DFT results

α-TiNBr (Pmmn, No. 59), biaxially strained by -0.75% in the (001) plane | PBE+D3(BJ) (remark: without LO-TO splitting) | highest optical phonon frequency at Γ: 662 cm-1
orthorhombic InAgO (Cmme, No. 67) | r2SCAN (remark: doubtful: it includes the strain energy of another functional's geometry) | formation energy from the elements: -0.4 eV per atom
monoclinic TaVW₂ (P2/m, No. 10) | optB86b-vdW | calculated energy band gap: 0.0 eV
orthorhombic ordered NiP₀.₅As₀.₅ (Amm2, No. 38) | PET-OMat-S (machine-learned potential) | atomic volume: 13 Å3/atom
MnP-type NiGe, +2.25% shear, axes [010] and [001] | PET-MAD-S 1.6 (machine-learned potential) | E_strained − E_unstrained: 1.348 meV/atom | stress in shear: 1.447 GPa
trigonal WSeS (P-3m1, No. 164), under uniaxial strain of -1.2% in the [1-100] direction | PBE+D3(BJ) | atomic volume: 18 Å3/atom
rhombohedral Sr₂N (R-3m, No. 166), under uniaxial strain of +0.5% in the [0001] direction | PBEsol | atomic volume: 29 Å3/atom
AgCu2Ga (F-43m) | PET-OMat-S (machine-learned potential) | formation energy from the elements: 0.0 eV per atom
Ni4TiSiO8 (F-43m) | r2SCAN | formation energy from the elements: -2.0 eV per atom
trigonal Pd₅Hg (P3m1, No. 156), biaxially strained by -0.5% in the (11-20) plane | PBE | unit-cell edge length a: 2.874 Å | lattice parameter c: 27.11 Å | mass per unit volume: 12.46 g/cm³ | ⟨dNN⟩: 2.787 Å | shortest bond length from Hg to its first coordination sphere: 2.870 Å | longest Hg–neighbour distance in the first coordination sphere: 2.901 Å
monoclinic Si₂CGe (Cm, No. 8), under uniaxial strain of +3% in the [100] direction | PBEsol | electronic density of states near the Fermi level (within about 0.4 eV): 0.201 states/eV per atom
rhombohedral Sb₂S₃ (R-3m, No. 166) | PBE+D3(BJ) | single-crystal elastic constant C33: 41.23 GPa | single-crystal elastic constant C44: 23.88 GPa | νH: 0.230
SnPb3Br8 (P-6m2) | LDA (remark: without LO-TO splitting) | highest optical phonon frequency at Γ: 187 cm-1
WMoN2 (Imm2), -0.5% uniaxial strain along [010] | PBEsol | longest N–neighbour distance in the first coordination sphere: 2.175 Å | avg. transverse strain εT: 0.142 %
hexagonal Mg₂PtSi (P6₃/mmc, No. 194) | PET-OMAD-S (machine-learned potential) | atomic volume: 17 Å3/atom [observed: volume = 16.73 Å³/atom (diffraction)]
hexagonal ordered Si₀.₅Sn₀.₅ (P6₃/mmc, No. 194) | PBE | atomic volume: 23 Å3/atom